Relaxed structures from a DFT study of Ru on In's site in InAs (F-43m)

They can include metastable forms and reference structures, such as a clean host or a free molecule. Learned potentials proposed many of the starting structures, and made any amorphous part.

A periodic cell (As27In26Ru, charge -1), relaxed in HSE06:
54
Lattice="9.1235 0 -9.1235 0 9.1235 -9.1235 9.1235 9.1235 0" pbc="T T T"
In 12.137 12.09 -18.184
As 16.942 16.938 -16.951
As 13.696 13.71 -16.752
As 10.62 10.423 -16.734
In 9.107 6.175 -15.265
In 6.156 9.118 -15.274
In 12.213 9.123 -15.152
In 9.185 12.096 -15.22
In 15.207 12.201 -15.206
In 12.182 15.204 -15.193
As 10.656 7.59 -13.667
As 7.609 10.638 -13.68
As 13.684 10.688 -13.686
As 10.628 13.711 -13.672
As 16.752 13.708 -13.691
As 13.686 16.769 -13.683
In 9.13 9.117 -12.156
In 6.088 12.165 -12.154
In 12.168 12.201 -12.158
In 15.193 15.203 -12.173
In 12.138 6.037 -12.14
In 12.093 18.242 -12.093
As 13.666 7.585 -10.661
As 10.629 4.484 -10.63
As 7.608 7.583 -10.637
As 16.75 10.386 -10.632
As 4.562 10.636 -10.635
As 10.645 10.656 -10.643
As 7.601 13.708 -10.649
As 13.68 13.707 -10.609
As 10.417 16.936 -10.432
In 15.244 12.078 -9.175
Ru 9.126 0.201 -9.124
In 9.124 6.04 -9.122
In 2.975 6.175 -9.133
In 15.267 6.17 -9.109
In 6.088 9.117 -9.115
In 12.16 9.114 -9.13
In 9.123 12.19 -9.123
As 7.619 4.484 -7.615
As 4.576 7.591 -7.587
As 10.64 7.582 -7.607
As 13.681 10.634 -7.608
As 7.602 10.656 -7.602
As 10.644 13.707 -7.598
In 6.105 6.037 -6.109
In 9.116 9.115 -6.087
In 12.162 12.168 -6.088
As 4.562 4.549 -4.56
As 7.587 7.583 -4.583
As 10.64 10.636 -4.569
In 6.026 9.111 -3.102
In 9.143 6.168 -2.986
In 9.07 12.083 -3.013

A periodic cell (As27In26Ru, charge -3), relaxed in HSE06:
54
Lattice="9.1235 0 -9.1235 0 9.1235 -9.1235 9.1235 9.1235 0" pbc="T T T"
In 12.085 12.118 -18.143
As 16.972 16.829 -16.96
As 10.473 10.464 -16.882
As 13.673 13.696 -16.74
In 12.087 9.198 -15.267
In 9.226 12.123 -15.272
In 18.183 15.213 -15.273
In 15.329 18.192 -15.328
In 15.16 12.17 -15.189
In 12.194 15.209 -15.183
As 10.634 7.574 -13.727
As 7.619 10.646 -13.726
As 13.668 10.607 -13.702
As 10.645 13.694 -13.7
As 16.696 13.7 -13.691
As 13.674 16.823 -13.693
In 12.151 6.093 -12.151
In 9.126 9.106 -12.199
In 6.068 12.124 -12.171
In 12.187 12.169 -12.205
In 15.159 15.218 -12.198
In 15.251 9.194 -12.135
In 18.141 12.141 -12.126
In 9.174 15.217 -12.107
In 12.027 18.194 -12.051
As 10.636 4.526 -10.65
As 7.587 7.597 -10.652
As 10.654 10.63 -10.664
As 7.588 13.657 -10.663
As 13.672 13.7 -10.654
As 13.73 7.581 -10.649
As 4.506 10.642 -10.63
As 16.85 10.496 -10.541
As 10.379 16.836 -10.42
In 15.26 12.133 -9.23
In 12.07 15.226 -9.187
In 9.119 6.057 -9.128
In 6.036 9.108 -9.119
In 12.197 9.108 -9.14
Ru 18.213 9.169 -9.149
In 9.119 12.155 -9.128
In 6.16 15.225 -9.072
As 7.598 4.527 -7.609
As 4.503 7.579 -7.612
As 10.646 7.599 -7.606
As 7.578 10.63 -7.597
As 13.727 10.641 -7.629
As 10.65 13.655 -7.592
In 6.084 6.094 -6.105
In 9.109 9.11 -6.059
In 12.173 12.123 -6.083
As 4.556 4.553 -4.566
As 7.599 7.576 -4.534
As 10.616 10.648 -4.533

A periodic cell (As27In26Ru, charge -2, net moment 1 μB), relaxed in HSE06:
54
Lattice="9.1235 0 -9.1235 0 9.1235 -9.1235 9.1235 9.1235 0" pbc="T T T"
In 12.124 12.114 -18.16
In 15.269 15.256 -18.205
As 16.955 16.867 -16.951
As 10.563 10.488 -16.782
As 13.687 13.705 -16.732
In 18.207 15.256 -15.262
In 15.309 18.211 -15.299
In 12.149 9.161 -15.203
In 9.2 12.122 -15.224
In 15.185 12.184 -15.187
In 12.186 15.211 -15.181
As 10.647 7.581 -13.689
As 7.613 10.638 -13.696
As 13.679 10.643 -13.683
As 10.641 13.706 -13.674
As 16.727 13.705 -13.685
As 13.682 16.796 -13.68
In 9.131 9.111 -12.17
In 15.211 9.16 -12.159
In 6.079 12.14 -12.154
In 12.179 12.184 -12.173
In 15.179 15.212 -12.178
In 12.147 6.062 -12.14
In 18.165 12.112 -12.127
In 9.158 15.252 -12.103
In 12.057 18.211 -12.06
As 7.591 13.682 -10.65
As 10.634 4.504 -10.637
As 7.602 7.589 -10.636
As 13.698 7.583 -10.649
As 16.808 10.461 -10.569
As 4.535 10.634 -10.625
As 10.649 10.644 -10.644
As 13.678 13.705 -10.623
As 10.399 16.867 -10.42
In 15.248 12.105 -9.196
In 12.089 15.261 -9.153
Ru 9.129 0.117 -9.112
In 9.121 6.041 -9.118
In 6.066 9.111 -9.108
In 12.177 9.109 -9.129
In 9.121 12.177 -9.118
As 7.603 4.505 -7.602
As 4.541 7.585 -7.59
As 10.639 7.588 -7.602
As 7.592 10.644 -7.593
As 13.704 10.633 -7.612
As 10.65 13.68 -7.585
In 6.093 6.064 -6.096
In 9.111 9.11 -6.066
In 12.166 12.14 -6.078
As 4.559 4.545 -4.556
As 7.591 7.581 -4.548
As 10.627 10.637 -4.542

A periodic cell (As27In26Ru, charge +1), relaxed in DD-RSH-CAM:
54
Lattice="9.1235 0 -9.1235 0 9.1235 -9.1235 9.1235 9.1235 0" pbc="T T T"
As 10.478 10.488 -16.896
As 16.837 16.858 -16.841
As 13.676 13.671 -16.73
In 9.141 6.109 -15.212
As 10.646 7.612 -13.676
As 7.607 10.639 -13.668
As 13.685 10.659 -13.685
As 10.641 13.67 -13.694
As 16.729 13.674 -13.679
As 13.684 16.718 -13.686
In 6.088 6.079 -12.158
In 12.159 12.164 -12.158
In 9.127 9.123 -12.149
As 10.642 4.576 -10.645
As 7.603 7.6 -10.645
As 13.673 7.612 -10.644
As 4.582 10.641 -10.64
As 10.641 10.647 -10.641
As 7.613 13.689 -10.634
As 13.69 13.674 -10.64
As 16.886 10.496 -10.478
As 10.535 16.858 -10.528
In 6.103 3.023 -9.088
In 3.035 6.109 -9.099
In 9.123 6.096 -9.123
In 6.1 9.123 -9.12
In 12.147 9.122 -9.123
In 9.125 12.161 -9.12
Ru 9.118 18.187 -9.128
As 7.602 4.575 -7.603
As 4.575 7.612 -7.599
As 10.642 7.599 -7.602
As 7.606 10.645 -7.603
As 13.664 10.64 -7.606
As 10.636 13.689 -7.609
In 6.086 0.041 -6.085
In 9.093 3.018 -6.109
In 3.039 3.064 -6.082
In 6.075 6.085 -6.067
In 12.16 6.078 -6.087
In 3.019 9.123 -6.106
In 9.123 9.121 -6.092
In 6.09 12.165 -6.088
As 4.563 4.557 -4.559
As 7.603 7.609 -4.566
As 10.641 10.64 -4.578
In 3.054 6.085 -3.051
In 3.041 0.041 -3.035
In 0.031 3.021 -3.016
In 6.09 3.063 -3.036
In 9.113 6.104 -3.03
In 6.106 9.121 -3.015
In 3.017 3.021 -0.034
In 6.091 6.106 -0.018

A periodic cell (As27In26Ru, net moment 1 μB), relaxed in DD-RSH-CAM:
54
Lattice="9.1235 0 -9.1235 0 9.1235 -9.1235 9.1235 9.1235 0" pbc="T T T"
In 12.137 12.111 -18.216
As 16.868 16.883 -16.879
As 10.561 10.457 -16.802
As 13.692 13.696 -16.744
In 9.128 6.146 -15.235
In 12.175 9.141 -15.192
In 9.158 12.115 -15.227
In 15.21 12.185 -15.209
In 12.172 15.204 -15.201
As 10.659 7.605 -13.672
As 7.615 10.645 -13.673
As 13.685 10.676 -13.684
As 10.632 13.698 -13.677
As 16.745 13.694 -13.689
As 13.687 16.748 -13.684
In 9.13 9.117 -12.152
In 15.188 9.128 -12.184
In 6.088 12.173 -12.156
In 12.163 12.185 -12.157
In 15.202 15.203 -12.164
As 13.669 7.601 -10.66
As 10.638 4.519 -10.635
As 7.608 7.588 -10.638
As 16.804 10.439 -10.57
As 4.572 10.642 -10.631
As 10.643 10.653 -10.642
As 7.605 13.702 -10.645
As 13.681 13.694 -10.618
As 10.489 16.883 -10.505
Ru 9.12 0.038 -9.127
In 3.006 6.147 -9.112
In 9.124 6.056 -9.121
In 15.236 6.14 -9.13
In 6.093 9.116 -9.116
In 12.154 9.115 -9.129
In 15.239 12.107 -9.137
In 9.123 12.18 -9.123
As 7.613 4.519 -7.605
As 4.573 7.606 -7.586
As 10.64 7.587 -7.606
As 13.672 10.639 -7.61
As 7.604 10.653 -7.604
As 10.641 13.701 -7.602
In 6.119 0.029 -6.113
In 3.038 3.053 -6.085
In 6.091 6.057 -6.092
In 9.117 9.116 -6.092
As 4.563 4.554 -4.56
As 7.588 7.6 -4.577
As 10.635 10.641 -4.575
In 3.009 0.028 -3.006
In 3.03 6.057 -3.032
In 9.122 6.138 -3.016
In 9.105 12.11 -3.011

A periodic cell (As27In26Ru, charge -1), relaxed in DD-RSH-CAM:
54
Lattice="9.1235 0 -9.1235 0 9.1235 -9.1235 9.1235 9.1235 0" pbc="T T T"
In 12.135 12.086 -18.18
As 16.948 16.943 -16.957
As 13.696 13.711 -16.755
As 10.623 10.417 -16.732
In 9.103 6.178 -15.269
In 15.284 18.236 -15.279
In 9.19 12.093 -15.222
In 15.209 12.204 -15.207
In 12.182 15.204 -15.192
In 12.216 9.123 -15.149
As 10.656 7.588 -13.668
As 7.608 10.638 -13.682
As 13.684 10.693 -13.686
As 10.625 13.713 -13.672
As 16.756 13.709 -13.691
As 13.686 16.773 -13.683
In 9.13 9.117 -12.158
In 6.088 12.165 -12.154
In 12.167 12.203 -12.157
In 15.192 15.203 -12.174
In 12.136 6.035 -12.139
In 18.189 12.079 -12.134
In 12.089 18.237 -12.089
As 13.666 7.583 -10.66
As 10.628 4.48 -10.629
As 7.608 7.583 -10.637
As 16.747 10.38 -10.635
As 4.56 10.637 -10.636
As 10.645 10.656 -10.643
As 7.6 13.71 -10.65
As 13.68 13.709 -10.605
As 10.412 16.941 -10.426
In 15.247 12.074 -9.18
Ru 9.126 0.211 -9.124
In 9.124 6.039 -9.122
In 2.972 6.178 -9.136
In 15.27 6.173 -9.106
In 6.086 9.117 -9.115
In 12.161 9.114 -9.13
In 9.123 12.192 -9.123
As 7.619 4.48 -7.616
As 4.576 7.589 -7.588
As 10.639 7.582 -7.607
As 13.684 10.634 -7.607
As 7.602 10.656 -7.602
As 10.644 13.709 -7.597
In 6.106 6.035 -6.111
In 9.117 9.114 -6.086
In 12.162 12.168 -6.088
As 4.563 4.551 -4.56
As 7.588 7.581 -4.582
As 10.64 10.636 -4.567
In 6.022 9.11 -3.105
In 9.147 6.171 -2.982

A periodic cell (As27In26Ru, charge -3), relaxed in DD-RSH-CAM:
54
Lattice="9.1235 0 -9.1235 0 9.1235 -9.1235 9.1235 9.1235 0" pbc="T T T"
In 12.081 12.115 -18.137
As 16.977 16.835 -16.963
As 10.467 10.455 -16.887
As 13.674 13.697 -16.743
In 12.084 9.2 -15.269
In 9.232 12.12 -15.276
In 18.179 15.215 -15.276
In 15.333 18.189 -15.331
In 15.159 12.17 -15.189
In 12.195 15.21 -15.183
As 10.634 7.573 -13.731
As 7.619 10.647 -13.73
As 13.668 10.604 -13.703
As 10.643 13.695 -13.7
As 16.697 13.701 -13.691
As 13.674 16.828 -13.693
In 12.151 6.094 -12.151
In 9.126 9.106 -12.201
In 6.067 12.122 -12.172
In 12.187 12.169 -12.206
In 15.159 15.219 -12.198
In 15.253 9.196 -12.134
In 18.136 12.139 -12.123
In 9.179 15.22 -12.103
In 12.023 18.191 -12.048
As 10.638 4.523 -10.651
As 7.588 7.598 -10.651
As 10.654 10.63 -10.664
As 7.587 13.659 -10.664
As 13.672 13.701 -10.652
As 13.734 7.58 -10.649
As 4.503 10.643 -10.629
As 16.854 10.49 -10.538
As 10.376 16.843 -10.415
Ru 18.211 9.172 -9.15
In 15.263 12.131 -9.235
In 12.066 15.229 -9.19
In 9.119 6.054 -9.128
In 6.034 9.108 -9.119
In 12.2 9.108 -9.14
In 9.119 12.156 -9.128
In 6.165 15.228 -9.067
As 7.597 4.524 -7.607
As 4.499 7.578 -7.612
As 10.646 7.599 -7.606
As 7.578 10.631 -7.598
As 13.731 10.641 -7.629
As 10.651 13.656 -7.59
In 6.084 6.095 -6.105
In 9.108 9.11 -6.057
In 12.174 12.121 -6.082
As 4.557 4.555 -4.566
As 7.599 7.574 -4.531
As 10.616 10.649 -4.53

A periodic cell (As27In26Ru, charge -3, net moment 2 μB), relaxed in DD-RSH-CAM:
54
Lattice="9.1235 0 -9.1235 0 9.1235 -9.1235 9.1235 9.1235 0" pbc="T T T"
In 12.113 12.105 -18.177
In 15.27 15.251 -18.17
As 16.894 16.884 -16.917
As 10.53 10.511 -16.834
As 13.674 13.68 -16.751
In 12.108 9.173 -15.256
In 18.153 15.254 -15.286
In 15.278 18.152 -15.287
In 9.19 12.106 -15.25
In 15.164 12.167 -15.189
In 12.174 15.184 -15.199
As 10.629 7.574 -13.725
As 7.59 10.633 -13.718
As 13.67 10.598 -13.7
As 10.625 13.68 -13.697
As 16.724 13.683 -13.695
As 13.676 16.743 -13.693
In 12.147 6.085 -12.157
In 9.125 9.114 -12.198
In 6.085 12.146 -12.158
In 12.182 12.167 -12.203
In 15.18 15.189 -12.185
In 15.237 9.174 -12.138
In 18.161 12.106 -12.133
In 9.2 15.25 -12.106
In 12.075 18.152 -12.097
As 10.636 4.518 -10.657
As 4.521 10.634 -10.658
As 10.648 10.637 -10.659
As 7.595 13.697 -10.653
As 7.593 7.594 -10.649
As 13.714 7.577 -10.65
As 16.817 10.501 -10.556
As 13.672 13.682 -10.638
As 10.447 16.884 -10.479
In 15.242 12.106 -9.21
In 12.076 15.256 -9.216
Ru 9.118 0.102 -9.128
In 9.118 6.048 -9.128
In 6.04 9.115 -9.123
In 12.193 9.116 -9.137
In 9.116 12.171 -9.13
As 7.591 4.519 -7.609
As 4.515 7.575 -7.615
As 10.639 7.597 -7.61
As 7.583 10.637 -7.603
As 13.709 10.637 -7.603
As 10.637 13.695 -7.607
In 6.086 6.086 -6.102
In 9.108 9.116 -6.061
In 12.153 12.148 -6.096
As 4.556 4.552 -4.567
As 7.598 7.577 -4.538
As 10.641 10.637 -4.543

A periodic cell (As27In26Ru, charge -2, net moment 1 μB), relaxed in DD-RSH-CAM:
54
Lattice="9.1235 0 -9.1235 0 9.1235 -9.1235 9.1235 9.1235 0" pbc="T T T"
In 12.123 12.113 -18.157
In 15.271 15.257 -18.202
As 16.958 16.864 -16.954
As 10.56 10.489 -16.784
As 13.687 13.707 -16.734
In 18.204 15.257 -15.263
In 15.314 18.206 -15.304
In 12.147 9.163 -15.205
In 9.203 12.122 -15.225
In 15.185 12.184 -15.188
In 12.187 15.213 -15.18
As 10.648 7.58 -13.691
As 7.612 10.638 -13.698
As 13.679 10.641 -13.683
As 10.64 13.708 -13.674
As 16.728 13.707 -13.685
As 13.682 16.8 -13.68
In 9.131 9.111 -12.171
In 15.213 9.164 -12.157
In 6.079 12.139 -12.154
In 12.179 12.184 -12.172
In 15.179 15.213 -12.178
In 12.147 6.062 -12.139
In 18.161 12.111 -12.126
In 9.161 15.253 -12.102
In 12.052 18.205 -12.056
As 7.59 13.683 -10.651
As 10.635 4.501 -10.637
As 7.603 7.589 -10.635
As 13.701 7.583 -10.65
As 16.811 10.462 -10.566
As 4.532 10.634 -10.625
As 10.648 10.644 -10.644
As 13.677 13.707 -10.622
As 10.397 16.864 -10.417
In 15.249 12.104 -9.201
In 12.088 15.262 -9.155
Ru 9.13 0.117 -9.11
In 9.121 6.038 -9.118
In 6.064 9.111 -9.108
In 12.178 9.108 -9.129
In 9.121 12.179 -9.118
As 7.603 4.503 -7.601
As 4.539 7.585 -7.59
As 10.638 7.588 -7.603
As 7.593 10.645 -7.593
As 13.707 10.633 -7.612
As 10.651 13.681 -7.584
In 6.093 6.064 -6.096
In 9.111 9.109 -6.064
In 12.167 12.139 -6.078
As 4.559 4.546 -4.556
As 7.59 7.581 -4.546
As 10.628 10.637 -4.539
